Calculated properties

Compound, Space group, expt., Functional, ΔE_f [eV/atom]
Ga2 Ge1 S6 Sn1, Fdd2, -, r2SCAN+rVV10, -0.59
B2 IrAl, Pm-3m, "formation enthalpy = -185 kJ/mol (give or take 0.018, by direct synthesis calorimetry)", "HSE06, corrected for spin-orbit coupling", -1.14